Simulation summary

rhombohedral CuScO2 by WC => calculated min. direct gap 2.202 eV; vs experiment: optical gap = 3.88 eV (3-layer polytype, powder, UV-vis absorption spectra)
NbAl2KO6 (C2/m) by PBEsol => calculated min. direct gap 3.334 eV
LaAcCs2TeS3 (Pm), on the lattice of Cs2AcLaSeS3 by PBEsol0 => calculated min. direct gap 3.223 eV
GaBr2I (P6_3/mmc), -1% biaxial strain in the (11-20) plane by HISS => calculated min. direct gap 2.369 eV
Zn4STe3 (P3m1) by Hartree-Fock => calculated min. direct gap 6.978 eV
Ga3AlN4 (I-42m), -1.5% uniaxial strain along [001] by TASK => calculated min. direct gap 3.488 eV; vs experiment: Ga3AlN4 (alloy, P63mc): band gap = 3.95 eV (film, 106 nm, 300 K, spectroscopic ellipsometry)
Y4S2TeSeH4 (C2/m), on the lattice of La4S2TeSeH4 by WC => calculated min. direct gap 1.609 eV
ZrSi2C3 (Imm2) by vdW-DF => calculated min. direct gap 0.626 eV
BiLi2CsBr6 (R-3), -1% biaxial strain in the (10-10) plane by PBEsol => calculated min. direct gap 3.376 eV
MgZnCdSe3 (P1) by HSE06 => calculated min. direct gap 2.499 eV
NaC2O2 (C2/m) by DD-RSH-CAM => calculated min. direct gap 6.125 eV
HfSeH2 (R-3m), -1% biaxial strain in the (0001) plane by rev-vdW-DF2 => calculated min. direct gap 0.911 eV
ZrS3 (P21/m), -3% uniaxial strain along [010] by r2SCAN-L => calculated min. direct gap 1.194 eV; vs experiment: unstrained ZrS3 (ZrSe3 type, P21/m): smallest direct gap = 2.57 eV (single crystal, E perpendicular to b, optical absorption)
AlBNP (Pmc21) by HSE06 => calculated min. direct gap 1.912 eV
TlHSe (P-1) by HSE06+D3(BJ) => calculated min. direct gap 1.199 eV, hole effective mass m_h* harmonically averaged over directions 1.407 m_e, arithmetic mean of the Voigt and Reuss shear moduli 10.02 GPa, Hill Young's modulus E_H 24.16 GPa, VRH Poisson's ratio 0.206
AuK2Cs3Sb2 (R-3m), -1.2% biaxial strain in the (0001) plane by RS-DDH => calculated min. direct gap 2.288 eV